formula & space group & system & theory & remark & result & experiment \\
\hline
B6Ba7O18Zr (10-11) & R-3, no. 148 & - & r²SCAN+rVV10 & from the mean of two faces 1.6 eV apart; about 1.2 eV less on a face of like energy & semilocal ionisation energy 5.03 eV; semilocal electron affinity 0.45 eV & - \\
AlBiMg2Mo6O24 & R3, no. 146 & - & r²SCAN & - & formation energy -2.17 eV per atom & - \\
fluorite-type F2Mg & - & - & HSE06 & - & computed least direct gap 9.50 eV & F2Mg (P42/mnm): band gap 12.4 eV (reflectance) \\
Cu8La7O16Rh & P-1, no. 2 & - & r²SCANh & - & computed band gap 2.47 eV & - \\
NdOs4P12 & Im-3, no. 204 & - & r²SCAN & 4f moments left out & magnetic moment 0.00 μB per atom & - \\
C4Hf6Sn3 & P6_3/mmc, no. 194 & - & PBEsol & - & bulk modulus 152 GPa & - \\
CaCo4Cu3O12 & Im-3, no. 204 & neutral vacancy on the O sublattice, O-rich growth conditions & r²SCAN & - & formation energy 2.09 eV & - \\
Ca3La2Co6 & R-3m & - & r²SCAN+rVV10 & - & density 4.79 g/cm³; energy above competing phases 73 meV/atom; cohesive energy 4.04 eV/atom; states at Fermi level 0.40 per eV per atom & - \\
C2ScZr3 & P2/m, no. 10 & - & r²SCAN & - & formation energy -0.69 eV per atom & - \\
ordered Mg0.5Zn0.5BeSe1.5S0.5 & Pm, no. 6 & - & HSE06 & - & computed band gap 3.72 eV & - \\
ordered Mg0.25Hg0.75Te & P-43m, no. 215 & - & r²SCAN+rVV10 & - & density 6.86 g/cm³; energy above competing phases 13 meV/atom; cohesive energy 2.12 eV/atom & - \\
AlCoGe (101) & Pnma, no. 62 & slab: large & RPBE & - & adsorption energy of C by RPBE 2.71 eV; adsorption energy of O by RPBE -0.61 eV; adsorption energy of C less that of O by RPBE 3.32 eV & - \\
FeGe2KO8Si & P-1, no. 2 & - & r²SCAN+U & - & volume 15.5 Å³ per atom & - \\
ZrNbGe & P4/nmm & (111) surface & r²SCAN & - & surface energy 1.99 J/m² & - \\
Ge2N3Na & Cmc2_1, no. 36 & - & HSE06 & - & computed band gap 4.01 eV & - \\
LiBi4S7 & C2/m & - & r²SCAN+rVV10 & - & bulk modulus 44 GPa & - \\
Ni11O10 & P-3m1 & - & r²SCAN & - & largest atomic moment 1.57 μB; magnetisation 0.00 T; lead of parallel spins over the best other order -181 meV per magnetic atom & - \\
BeLi5NaTe4 & C2/c, no. 15 & - & r²SCAN & - & density-of-states mass of the electrons 0.53 mₑ; density-of-states mass of the holes 1.35 mₑ; mean hole mass in r2SCAN 0.92 mₑ; electrons' least distance to the next band, among the states near their edge 0.06 eV; electron mass in the lightest direction 0.45 mₑ; electron mass in the heaviest direction 0.57 mₑ & - \\
B6Ba2MgO12 & R-3, no. 148 & - & r²SCAN & - & shear modulus 35 GPa; Young's modulus 89 GPa & - \\
AlLaLi2O4 & I-42m, no. 121 & - & HSE06 & - & magnetic moment 0.00 μB per atom & - \\
Al4Li5N20P4Si2Y5 & I-4, no. 82 & - & r²SCAN & - & magnetic moment 0.00 μB per atom & - \\
FeSbSe (11-1) & P2_1/c, no. 14 & ISPIN = 1 & r²SCAN+rVV10 & - & surface energy 1.39 J/m² & - \\
C6In2Ta7 & P-3m1, no. 164 & - & r²SCAN & - & formation energy -0.59 eV per atom & - \\
CuFe3(PO4)4 & Pm & - & r²SCAN+U+rVV10 & - & computed least direct gap 0.52 eV & - \\